Simulation summary

Q: What does DFT (PBEsol) give for Pb$_{4}$Pd (Ccce, #68) (ε_[010] = +0.5%, uniaxial)?
A: The mean atomic volume is 27 Å3/atom.

Task: estimate the WC result for FeSi-type CoSi.
Answer: mean atomic volume 11 Å3/atom

Task: estimate the r2SCAN meta-GGA result for Mn$_{6}$O (P$\bar{3}$1m, #162) (ε_[0001] = +0.5%, uniaxial).
Answer: mean atomic volume 10 Å3/atom

Q: What does DFT-LDA give for B$_{4}$N$_{3}$P (P$\bar{6}$m2, #187)?
A: The mean atomic volume is 10 Å3/atom.

Q: What does DFT-LDA give for C$_{2}$NbTa (P$\bar{6}$, #174) (biaxial ε$_{∥}$ = +1.5%, (0001) plane)?
A: The mean atomic volume is 12 Å3/atom.

Q: What does r2SCAN meta-GGA give for MoN (P6$_{3}$/mmc, #194)?
A: The mean atomic volume is 10 Å3/atom.
As measured, MoN (P63mc) has a volume of 10.01 Å³/atom (diffraction).

Task: estimate the r2SCAN meta-GGA result for Ba (I4/mmm, #139).
Answer: mean atomic volume 65 Å3/atom
In experiments on Ba (Im-3m), the volume is 63.44 Å³/atom (300 K, diffraction).

Q: What does PBE+U give for Ag$_{2}$Fe$_{2}$O$_{7}$Si$_{2}$ (Ama2, #40)?
A: The mean atomic volume is 14 Å3/atom.

Q: What does GFN1-xTB (tight binding) give for guanajuatite (Bi$_{2}$Se$_{3}$)?
A: The mean atomic volume is 25 Å3/atom.
When Bi2Se3 (Pnma) is measured, the volume is 28.11 Å³/atom (diffraction).

Task: estimate the MACE-MPA-0 (machine-learned potential) result for FeNi$_{2}$Pt (Cmmm, #65).
Answer: mean atomic volume 13 Å3/atom

Task: estimate the PET-OMat-S (machine-learned potential) result for CoPdNi2 (Pmm2) (+1.2% biaxial strain in the (010) plane).
Answer: mean atomic volume 12 Å3/atom

Task: estimate the LAK result for Hf2TiN3 (C2/m).
Answer: mean atomic volume 11 Å3/atom

Q: What does r2SCAN meta-GGA give for GePd$_{4}$Si (P$\bar{6}$, #174) (biaxial ε$_{∥}$ = -2.25%, (0001) plane)?
A: The mean atomic volume is 14 Å3/atom.

Task: estimate the MACE-MPA-0 (machine-learned potential) result for Al$_{2}$InP$_{3}$ (Cm, #8).
Answer: mean atomic volume 23 Å3/atom

Q: What does DFT (PBEsol) give for AlInO$_{3}$ (R3c, #161) (biaxial ε$_{∥}$ = -0.5%, (11$\bar{2}$0) plane)?
A: The mean atomic volume is 10 Å3/atom.

Q: What does PBE+D3(BJ) give for NbS$_{3}$TeW (P3m1, #156) (biaxial ε$_{∥}$ = -3%, (0001) plane)?
A: The mean atomic volume is 18 Å3/atom.

Q: What does DFT (PBEsol) give for WMoC2 (Pmm2) (+0.8% uniaxial strain along [010])?
A: The mean atomic volume is 10 Å3/atom.

Task: estimate the DFT (PBEsol) result for As$_{3}$In$_{4}$P (P$\bar{4}$3m, #215) (ε_[111] = +1.6%, uniaxial).
Answer: mean atomic volume 28 Å3/atom

Q: What does SevenNet-0 (machine-learned potential) give for 4H-SZn (P6$_{3}$mc, #186) (biaxial ε$_{∥}$ = +1.2%, (0001) plane)?
A: The mean atomic volume is 21 Å3/atom.
Experimentally, unstrained SZn (4-layer polytype, P63mc) has a volume of 19.81 Å³/atom (diffraction).

Q: What does DFT (PBEsol) give for alpha-N$_{4}$Si$_{3}$?
A: The mean atomic volume is 11 Å3/atom.
In experiments on it, the volume is 10.49 Å³/atom (diffraction).

Task: estimate the PW91 result for AgCu$_{2}$Ir (C2/m, #12).
Answer: mean atomic volume 14 Å3/atom

Q: What does PET-OMat-S (machine-learned potential) give for AlTa (P4/mmm, #123)?
A: The mean atomic volume is 17 Å3/atom.

Q: What does RPBE give for AlCoCuNi (F$\bar{4}$3m, #216) (remark: not the ground state)?
A: The mean atomic volume is 12 Å3/atom.

Q: What does DFT (PBE) give for LaNbO$_{6}$Pb$_{2}$ (Fm$\bar{3}$m, #225)?
A: The mean atomic volume is 16 Å3/atom.